compound & space group & case & theory & remark & result & measured \\
\hline
Zr7P4O8 & P-1 & - & DFT (r2SCAN) & - & formation energy from the elements -2.6 eV/atom & - \\
Br$_{2}$CsISn & P4/mmm, tetragonal & ε_[110] = +2%, uniaxial & GW (G0W0@PBE) & - & calculated E$_{gap}$ 1.0 eV & unstrained Br2CsISn (alloy, Pm-3m): band gap = 1.65 eV (optical absorption onset) \\
CuGaO$_{2}$ & P4mm, tetragonal & - & PBE+D3(BJ) & - & average volume per atom 12 Å3/atom & CuGaO2 (R-3m): volume = 11.32 Å³/atom (diffraction) \\
ordered Sn$_{0.25}$Si$_{0.75}$O$_{2}$ & Fmm2, orthorhombic & at p = 1 GPa & DFT-PBE & - & average volume per atom 20 Å3/atom & - \\
HfN$_{3}$Zr$_{2}$ & P$\bar{3}$m1, trigonal & - & MACE-MPA-0 (machine-learned potential) & - & Voigt–Reuss–Hill shear modulus 129.2 GPa; Hill-averaged Young's modulus 332.3 GPa; elastic constant C$_{11}$ 422.2 GPa; elastic constant C$_{12}$ 163.3 GPa; elastic constant C$_{13}$ 189.4 GPa; elastic constant C$_{33}$ 396.4 GPa & - \\
CdPb$_{5}$S$_{4}$Se$_{2}$ & C2/m, monoclinic & - & PW91 & doubtful: it includes the strain energy of another functional's geometry & formation energy from the elements -0.5 eV/atom & - \\
MoN$_{2}$Zr & P$\bar{3}$m1, trigonal & (11$\bar{2}$0)-plane biaxial strain: +1% & DFT (LDA) & doubtful & ⟨v$_{F}$⟩ 3.593 10⁵ m/s & - \\
Co$_{2}$FePd & I4/mmm, tetragonal & (001)-plane biaxial strain: +2.4% & DFT (r2SCAN) & - & ε$_{zz}$ (z normal to the (001) plane) -3.057 % & - \\
PtS$_{2}$ & - & two-dimensional structure, in the PtSe$_{2}$ lattice & DFT-PBE & - & ionization energy 6.2 eV & - \\
CoCdSb2S2 & Pm & -2% (001) biaxial strain & DFT (LDA) & - & D(E) averaged from about 0.2 eV below to about 0.2 eV above E$_{F}$ 0.265 states/eV per atom; elastic strain energy 7.524 meV/atom; average of the two in-plane principal stresses (tension taken as positive) -2.983 GPa & - \\
WZ AlAs & - & - & GW (G0W0@LDA) & - & calculated E$_{gap}$ 2.2 eV & AlAs (F-43m): band gap = 2.2 eV (0 K) \\
CaOsS3 & I4/mcm & - & MACE-MPA-0 (machine-learned potential) & - & Voigt–Reuss–Hill shear modulus 30.34 GPa; Hill-averaged Young's modulus 83.23 GPa; elastic constant C$_{11}$ 190.0 GPa; elastic constant C$_{12}$ 86.91 GPa; elastic constant C$_{13}$ 62.30 GPa; elastic constant C$_{33}$ 174.6 GPa & - \\
HfN$_{4}$Nb$_{3}$ & R$\bar{3}$m, rhombohedral & at p = 6 GPa & AM05 & - & D(E) averaged from about 0.2 eV below to about 0.2 eV above E$_{F}$ 0.386 states/eV per atom & - \\
Fe$_{4}$MgNiO$_{8}$ & R3m, rhombohedral & at p = 3 GPa & SCAN & - & largest local spin magnetic moment μ$_{spin}$ 4.079 μB & - \\
HfN$_{3}$NbZr & P$\bar{3}$m1, trigonal & - & DFT-PBE & - & D(E) averaged from about 0.4 eV below to about 0.4 eV above E$_{F}$ 0.395 states/eV per atom & - \\
GeLi$_{2}$O$_{3}$ & Cmc2$_{1}$, orthorhombic & - & HSE06@PBE & - & calculated min. direct gap 5.417 eV & optical gap = 6.0 eV \\
AlHO$_{2}$ & Pmn2$_{1}$, orthorhombic & - & PBEsol+D3(BJ) & - & average volume per atom 7 Å3/atom & volume = 7.05 Å³/atom (diffraction) \\
Fe$_{3}$Li$_{3}$O$_{8}$Te & R$\bar{3}$m, rhombohedral & ε_[0001] = -0.8%, uniaxial & DFT-PBEsol & - & net spin moment 0.9 Bohr magnetons per atom & - \\
ferroelectric LiTaO3 & R3c & -1% uniaxial strain along [11-20] & DFT (LDA) & - & elastic strain energy 0.699 meV/atom; uniaxial stress (+ tensile, − compressive) -2.189 GPa & - \\
ordered Hf$_{0.75}$Zr$_{0.25}$O$_{2}$ & P$\bar{4}$m2, tetragonal & (110)-plane biaxial strain: +0.8% & DFT-PBE & doubtful & hole effective mass (harmonic mean over directions) 1.197 m₀ & - \\
AsIn$_{3}$NP & P3m1, trigonal & - & DFT-PBEsol & - & bulk modulus 72 GPa & - \\
HfO$_{8}$Si$_{2}$Zr & I$\bar{4}$m2, tetragonal & (110)-plane biaxial strain: -4.5% & DFT-PBE & - & hole effective mass (harmonic mean over directions) 2.568 m₀ & - \\
TiWRuAl2 & I4mm & - & MACE-MPA-0 (machine-learned potential) & - & average volume per atom 15 Å3/atom & - \\
Nb4WCN4 & P3m1 & - & DFT-PBEsol & - & formation energy from the elements -1.0 eV/atom & - \\
BaHf$_{2}$O$_{6}$Sr & P4/mmm, tetragonal & - & DFT-PBE & - & average volume per atom 15 Å3/atom & - \\
ordered In$_{0.5}$Al$_{0.5}$Sb & Pmn2$_{1}$, orthorhombic & (100)-plane biaxial strain: -1.5% & DFT-PBEsol & - & lowest ω$_{opt}$(Γ) (< 0 if imaginary) 27.04 cm⁻¹ & - \\
CHf$_{5}$N$_{4}$ & R$\bar{3}$m, rhombohedral & +2% strain along [0001], no Poisson relaxation & DFT-PBEsol & - & D(E) averaged from about 0.2 eV below to about 0.2 eV above E$_{F}$ 0.287 states/eV per atom; elastic strain energy 6.406 meV/atom; uniaxial stress (+ tensile, − compressive) 8.987 GPa & - \\
ordered In$_{0.5}$Ga$_{0.5}$Sb & P3m1, trigonal & - & DFT (LDA) & - & average volume per atom 31 Å3/atom & - \\
MnRu2O4 & I41/amd & - & PBE+U & - & net spin moment 0.5 Bohr magnetons per atom & - \\
GeNi & P6$_{3}$/mmc, hexagonal & - & SCAN & - & D(E) averaged from about 0.2 eV below to about 0.2 eV above E$_{F}$ 0.471 states/eV per atom; ⟨v$_{F}$⟩ 7.064 10⁵ m/s & - \\
Mg4Ga2O7 & P63/mmc & - & r2SCAN+rVV10 & - & hole effective mass (harmonic mean over directions) 2.654 m₀ & - \\
cubic perovskite KBiO3 & Pm-3m & at 2 GPa & DFT-PBEsol & - & bulk modulus 107 GPa & - \\